First-principles data

1. vacancy-ordered double perovskite Cs<sub>2</sub>TeBr<sub>6</sub>, on the r2SCAN+rVV10 structure: HSE06 with spin-orbit coupling theoretical band gap 2.42 eV [experiment: optical gap = 1.9 eV (powder, absorption edge)]
2. antifluorite K2Se (Fm-3m), on the r2SCAN+rVV10 structure: evGW0 theoretical band gap 4.37 eV
3. NaCrSi2O6 (C2/c): hybrid DFT (HSE06) theoretical band gap 4.82 eV
4. BiTeI (P3m1, #156), on the r2SCAN+rVV10 structure: CAM-B3LYP theoretical band gap 3.84 eV [experiment: optical gap = 0.46 eV (E parallel to c, possibly direct transition)]
5. CaZn2P2 (P-3m1), on the r2SCAN structure: GLLB-SC theoretical band gap 1.63 eV
6. cubic BAs (F-43m, #216): HSE06+D3 theoretical band gap 1.79 eV [experiment: band gap = 1.82 eV (zincblende)]
7. CdP<sub>4</sub> (P2<sub>1</sub>/c, #14): PBE0 theoretical band gap 1.65 eV [experiment: optical gap = 1.0 eV (monoclinic, polycrystal, 300 K, optical absorption edge)]
8. orthorhombic RhLaO<sub>3</sub>, on the r2SCAN structure: CAM-B3LYP theoretical band gap 5.41 eV [experiment: band gap = 1.35 eV]
9. Eu<sub>3</sub>S<sub>4</sub> (I-43d, #220): revPBE theoretical band gap 0.00 eV [experiment: optical gap = 1.7 eV (Th3P4 type, optical absorption edge)]
10. BaMnO3 (P63mc): B3LYP theoretical band gap 4.17 eV
11. Hg<sub>3</sub>Cs<sub>2</sub>I<sub>8</sub> (Cm, #8), on the r2SCAN+rVV10 structure: r²SCANh theoretical band gap 2.62 eV
12. Ga<sub>5</sub>Dy<sub>3</sub>O<sub>12</sub> garnet: revPBE (remark: 4f levels left out) theoretical band gap 3.25 eV
13. CsLu7S11 (Cmce), on the r2SCAN+rVV10 structure: CAM-B3LYP theoretical band gap 5.56 eV
14. Pb2NbO2(SeO3)2Cl (P21): LAK theoretical band gap 2.79 eV [experiment: Pb2NbO2(SeO3)2Cl (monoclinic): band gap = 3.67 eV]
15. CuSr<sub>2</sub>O<sub>2</sub>Br<sub>2</sub> (I4/mmm, #139): HSEsol theoretical band gap 2.60 eV
16. Er<sub>2</sub>Ba<sub>3</sub>P<sub>4</sub>S<sub>16</sub> (Pbcn, #60), on the r2SCAN structure: an optimally tuned hybrid (remark: 4f levels left out) theoretical band gap 4.25 eV
17. γ-Ni<sub>2</sub>SiO<sub>4</sub>: r²SCAN+rVV10 theoretical band gap 2.64 eV
18. Tl<sub>2</sub>TeI<sub>6</sub> (P2<sub>1</sub>/c, #14): PBE0 theoretical band gap 3.00 eV [experiment: optical gap = 1.47 eV (optical)]
19. PbLi<sub>2</sub>GeS<sub>4</sub> (I-42m, #121), on the r2SCAN structure: G0W0 from r²SCAN theoretical band gap 3.53 eV [experiment: band gap = 2.41 eV (tetragonal)]
20. Th<sub>2</sub>Se<sub>5</sub> (Pbcn, #60): DFT (PBE) theoretical band gap 0.63 eV
21. zinc-blende CdS: AM05 theoretical band gap 1.11 eV [experiment: band gap = 2.42 eV (sphalerite, 298 K)]
22. β-NaFeO2-type GaLiSe<sub>2</sub>, on the r2SCAN structure: PBE0 theoretical band gap 3.86 eV [experiment: band gap = 3.65 eV (single crystal, 298 K)]
23. β-Ga2Se3 (Cc), on the r2SCAN structure: G0W0 from r²SCAN theoretical band gap 2.45 eV [experiment: band gap = 2.04 eV (β, 77 K, indirect, electroabsorption)]
24. ScSI (Pmmn): HSE06+D3 (remark: it relaxed far from the starting structure) theoretical band gap 2.47 eV